Simulation summary

ordered Ge<sub>0.125</sub>Si<sub>0.875</sub> (P-43m), -1.2% biaxial strain in the (001) plane; GW (G₀W₀@PBE); calculated band gap 0.78 eV
ordered In<sub>0.2</sub>Ga<sub>0.2</sub>Al<sub>0.6</sub>P (Imm2), +2.4% biaxial strain in the (010) plane; PBE+D4; calculated band gap 1.24 eV
ordered GeS<sub>0.5</sub>Se<sub>0.5</sub> (Pmn2<sub>1</sub>), -1.5% uniaxial strain along [100]; HSE06@PBE; calculated band gap 1.32 eV; vs experimental value: unstrained GeS0.5Se0.5 (alloy, Pnma): band gap = 1.28 eV (optical absorption)
ordered Sc<sub>0.5</sub>In<sub>0.5</sub>N (R-3m), at 2 GPa; GGA-PBEsol; calculated band gap 1.84 eV
LiH (Fm-3m); GW (G₀W₀@PBE); calculated band gap 4.83 eV
zabuyelite (Li<sub>2</sub>CO<sub>3</sub>), -0.75% biaxial strain in the (100) plane; HSE06@PBE; calculated band gap 7.22 eV; vs experimental value: unstrained Li2CO3 (C2/c): optical gap = 7.5 eV (roughly, between 7.1 and 7.6 eV by the onset's assumed shape, at 295 K, by reflection electron energy loss spectroscopy)
zirconium niobium molybdenum nitride ZrNb<sub>2</sub>Mo<sub>3</sub>N<sub>6</sub> (P3m1); GGA-PBE; calculated band gap 0.00 eV
ordered Cd<sub>0.75</sub>Mg<sub>0.25</sub>Se<sub>0.5</sub>Te<sub>0.5</sub> (P3m1); HSE06@PBE; calculated band gap 1.15 eV